Calculated properties

1. ZrNbN2 in P-6m2: DFT (PBEsol) volume 11.0 Å³ per atom
2. Ga₄Al₂P₃Sb₃ in Cm, no. 8: DFT-LDA volume 23.6 Å³ per atom
3. ZrSnS4 in P2/m: DFT-LDA volume 21.2 Å³ per atom
4. LiCuHBr in R3m, no. 160: DFT (PBE) volume 17.3 Å³ per atom
5. Sn₂PbGe₈Si₃ in Cm, no. 8: GFN1-xTB (tight binding) volume 25.7 Å³ per atom
6. NaSi₂N₃ in Cmc2₁, no. 36: DFT (PBEsol) volume 10.6 Å³ per atom [measured: volume = 10.59 Å³/atom (293 K, diffraction)]
7. InGaAl₆As₈ in Imm2, no. 44: GFN1-xTB (tight binding) volume 22.0 Å³ per atom
8. Sb₂SeTe₂ in R3m, no. 160: PET-OMat-S+D3(BJ) (machine-learned potential) volume 29.8 Å³ per atom [measured: Sb2SeTe2 (R-3m): volume = 30.32 Å³/atom (302 K, diffraction)]
9. Sn₃CSi₁₂ in P3m1, no. 156: DFT (PBEsol) volume 20.7 Å³ per atom
10. Ta₂PdSe₆ in C2/m, no. 12: rev-vdW-DF2 volume 22.2 Å³ per atom
11. ordered W₀.₆Mo₀.₄ in Fmmm, no. 69: EAM (force field) volume 15.8 Å³ per atom
12. Li4PH in I41/a: DFT (PBEsol) volume 14.3 Å³ per atom
13. AgAuHgSiTe₄ in I-4, no. 82: DFT-LDA volume 29.4 Å³ per atom
14. Ga3Al2Sb5 in Imm2: PET-OMAD-S (machine-learned potential) volume 28.8 Å³ per atom
15. YNiRh₄ in Cmmm, no. 65: SevenNet-l3i5 (machine-learned potential) volume 16.6 Å³ per atom
16. AuCu3-type YSn₃ in Pm-3m, no. 221: DFT (r2SCAN) volume 25.9 Å³ per atom